- cubic PbGe in F-43m, cubic, +0.8% strain applied along the [111] axis: DFT-LDA volume 31.3 Å³/atom
- YAlN2 in R-3m: PET-OMat-S (machine-learned potential) second-order elastic constant C44 94.46 GPa, VRH Poisson's ratio 0.303, longitudinal acoustic velocity (polycrystalline average) 7.414 km s⁻¹, isotropic aggregate VS 3.939 km s⁻¹, elastic-constant Debye temperature TD 579.8 K
- orthorhombic ordered Si0.5Ge0.5 in Ama2, orthorhombic, ε = +1.6% along [100], all other strain components zero: r2SCAN meta-GGA (remark: without LO-TO splitting) ω_max(Γ) 468 cm⁻¹ [experiment: Si0.5Ge0.5 (diamond-type random alloy, Fd-3m): highest zone-centre phonon = 490 cm⁻¹ (film, 300 K, Raman scattering)]
- monoclinic ordered Ge0.5Si2.5N4 in Pm, monoclinic, (010) plane strained biaxially by +2.4%: HSE06@PBE theoretical smallest valence-to-conduction band gap at the same k-point 5.405 eV
- orthorhombic ordered Sn0.5Ge0.5O2 in Cmmm, orthorhombic, (001) in-plane biaxial strain of +2%, no out-of-plane cell relaxation: DFT (PBEsol) (remark: doubtful) mean high-frequency relative permittivity 4.960
- tetragonal Cs2SnCdCl6 in P4/mmm, tetragonal: DFT (PBEsol) frequency of the lowest Γ-point optical mode (negative values denote imaginary frequencies) 30.72 cm⁻¹
- orthorhombic Cd2HgS2Se in Imm2, orthorhombic: Stillinger-Weber (force field) Hill shear modulus 32.00 GPa, VRH-averaged elastic modulus E 81.35 GPa, VRH Poisson's ratio 0.271, longitudinal acoustic velocity (polycrystalline average) 4.093 km s⁻¹, isotropic aggregate VS 2.294 km s⁻¹, elastic-constant Debye temperature TD 257.0 K
- huanzalaite (magnesium wolframate), (100) plane strained biaxially by +1.6%: DFT (PBEsol) frequency of the lowest Γ-point optical mode (negative values denote imaginary frequencies) 95.89 cm⁻¹, mean high-frequency relative permittivity 4.432, zero-frequency electronic refractive index (directional average) 2.105 [experiment: unstrained MgWO4 (P2/c): refractive index = 1.988 (at 633 nm, least principal value, prism coupler)]
- defect chalcopyrite ZnGa2Se4 in I-4, -2% biaxial strain in the (001) plane: PET-OMat-S (machine-learned potential) volume 24.6 Å³/atom
- Sb4SeTe5, sheet: PBEsol+SOC electron affinity 4.73 eV
- tin dichloride, 2D sheet, using the PbCl2 cell parameters: DFT (PBE) theoretical VBM–CBM gap 2.30 eV
- InGaNSb in R3m, +0.8% biaxial strain in the (0001) plane: DFT (PBEsol) theoretical VBM–CBM gap 0.00 eV
- tetragonal NiCu2Zn in P4/mmm, tetragonal: DFT (PBE) lattice constant a 3.607 angstrom, c lattice constant 3.706 angstrom, density ρ 8.650 g/cm³, mean nearest-neighbor separation 2.551 angstrom, minimum first-shell distance around Ni 2.551 angstrom, first-shell Ni bond distance (max.) 2.586 angstrom [experiment: a = 3.635, c = 3.635 Å]
- trigonal NbZrTiO6 in P3m1, trigonal: r2SCAN meta-GGA theoretical VBM–CBM gap 0.00 eV
- orthorhombic ordered SnHf0.5Ti0.5O3 in Pmm2, orthorhombic: DFT (PBE) volume 14.0 Å³/atom
- Ga2PAs in P3m1, +0.8% biaxial strain in the (0001) plane: rSCAN theoretical smallest valence-to-conduction band gap at the same k-point 1.169 eV [experiment: GaP0.5As0.5 (alloy, F-43m): smallest direct gap = 2.04 eV (polycrystal, 1e+17 carriers per cm³, 300 K, electroreflectance)]